## MgSnN2 (P3m1)
r2SCAN results
remark: doubtful: the gap is so narrow that the bands may be crossed or inverted
computed band-gap energy: 0.03 eV
experiment: MgSnN2 (alloy, Fm-3m): band gap 2.3 eV

## V2S5 (P21/m), +1% biaxial strain in the (001) plane
r2SCAN+rVV10 results
E_strained − E_unstrained: 1.301 meV/atom
mean biaxial stress (tension positive): 1.035 GPa